Sr2Pb (Pnma): calculated and measured properties

Volume
- expt.: 38.47 Å³/atom (diffraction)
- calculated, HSE06: 39.36 Å³/atom
- calculated, PET-OMat-S (machine-learned potential): 39.91 Å³/atom
- calculated, r2SCAN+rVV10: 38.32 Å³/atom
- calculated, PBE: 39.83 Å³/atom
- calculated, PBEsol: 37.57 Å³/atom
- calculated, r2SCAN: 39.12 Å³/atom